Computed values

* Ni3Ru3Ge2Si (space group P-62m): r²SCAN N(E) within ~0.2 eV of E_F 0.880 states/eV per atom
* AgAlSe2 (space group P63/mmc): GGA-PBEsol volume per atom 22.8 Å³ per atom [measured: AgAlSe2 (I-42d): volume = 23.83 Å³/atom (diffraction)]
* In2TeS4 (space group C2/m), -2.25% biaxial strain in the (001) plane, other dimensions held: HSE06+D3 (remark: without LO-TO splitting) highest-frequency Γ mode without LO–TO splitting 364 cm⁻¹
* SrAlGaPo4 (space group I222): HISS lowest zone-center optical phonon frequency (negative if imaginary) 29.14 cm⁻¹
* Sn2PtCaSi (space group I4mm): MS1 calculated VBM–CBM gap 0.00 eV
* TiZnN2 (space group I-42d): GGA-PBEsol lowest zone-center optical phonon frequency (negative if imaginary) 151.8 cm⁻¹, ⟨ε_∞⟩ 8.202, average κ_L at 300 K 25.90 W/(m K), κ_ph ∥ c at 300 K 27.83 W/(m K), Tr(κ_L)/3 at 300 K with zero isotopic mass variance 27.04 W/(m K), directionally averaged long-wavelength refractive index 2.864
* SnSc2 (space group I4/mmm): HISS lowest zone-center optical phonon frequency (negative if imaginary) 138.6 cm⁻¹
* AlPd (space group R-3m): EAM (force field) volume per atom 16.1 Å³ per atom
* Ca2SrO3 (space group Immm): rigid-ion Morse (force field) lowest zone-center optical phonon frequency (negative if imaginary) -129.5 cm⁻¹
* AuPdPtHf (space group I-4m2): r²SCAN lowest zone-center optical phonon frequency (negative if imaginary) 105.0 cm⁻¹
* C4O6 (space group P21/c): rVV10 lowest zone-center optical phonon frequency (negative if imaginary) -165.8 cm⁻¹
* wurtzite InP (space group P6_3mc), +1.5% shear strain between [11-20] and [0001]: PET-OMAD-S (machine-learned potential) lowest zone-center optical phonon frequency (negative if imaginary) 52.60 cm⁻¹
* Fe2LaC2 (space group I4/mmm): GGA-PBEsol stiffness matrix element C33 243.2 GPa, stiffness matrix element C44 67.14 GPa, Poisson's ratio (Voigt–Reuss–Hill average) 0.273, aggregate compressional wave velocity V_P 6.194 km s⁻¹, polycrystalline shear wave velocity 3.459 km s⁻¹, elastic Debye temperature θ_D 500.7 K
* NiZnSc4Mg4 (space group Cmmm): GGA-PBEsol volume per atom 20.3 Å³ per atom
* LaNi4Ge (space group Cmmm): GGA-PBEsol electrical resistivity at 300 K 25.7 uOhm cm
* rhombohedral In2O3: HSE calculated VBM–CBM gap 2.78 eV [measured: optical gap = 3.7 eV (corundum (α))]